First-principles data

We ran HSE06 on YScCu2Ga2 (P-3m1) and found that its N(E) within ~0.2 eV of E_F is 0.324 states/eV per atom, its G_Hill is 63.40 GPa, its VRH Young's modulus is 153.9 GPa, its C11 is 207.4 GPa, its C12 is 56.08 GPa and its C13 is 34.44 GPa. We ran SOGGA on ordered Sn₀.₂Ge₀.₆Si₀.₂ (No. 44) and found that its N(E) within ~0.2 eV of E_F is 0.043 states/eV per atom. We ran HSE06 on BaCa₂OSb₂Sr (No. 107) (-3.6% biaxial strain in the (001) plane) and found that its strain component in the direction normal to (001) is 3.129 %. We ran r2SCANh on Se (selenium) (No. 148) and found that its calculated E_g is 2.0 eV. Experimentally, it has a band gap of 1.9 eV (rhombohedral (Se6 rings)). When Cr₃FeMo₂ (No. 166) is calculated with SCAN, the mean atomic volume is 12 Å³ per atom. We ran PBEsol on BeCd2O3 (Imm2) (remark: without LO-TO splitting) and found that its highest optical phonon frequency at Γ is 750 cm⁻¹. When AgBaCd₂Zn (No. 107) is calculated with AM05, the N(E) within ~0.2 eV of E_F is 0.639 states/eV per atom. We ran DD-r2SCANH+SOC on LaScO₃ (lanthanum scandate) (No. 187) (on the lattice of LaYO3) and found that its calculated E_g is 4.1 eV. In the lab, unstrained LaScO3 (Pnma) shows a band gap of 6.0 eV (onset of optical conductivity). We ran PBE0 on GeMg₂Se₄ (No. 227) (at 4.5 GPa) and found that its mean atomic volume is 21 Å³ per atom. We ran WC on YAl2S3 (P-3m1) and found that its calculated E_g is 0.0 eV. When Ag₂Al₂S₂SeTe (No. 1) is calculated with PBEsol, the direction-averaged hole mass m_h (harmonic mean) is 0.361 m0, the G_Hill is 19.04 GPa, the VRH Young's modulus is 51.78 GPa, the ν (Hill average) is 0.360 and the longitudinal sound speed in the polycrystalline material is 4.272 km/s. When Ba6STeSe4 (C2/m) is calculated with r2SCAN, the wavenumber of the lowest-lying optical phonon at the Brillouin zone centre (negative if imaginary) is 61.86 cm⁻¹, the mean clamped-ion dielectric constant is 4.811 and the isotropically averaged refractive index n(λ → ∞) is 2.193.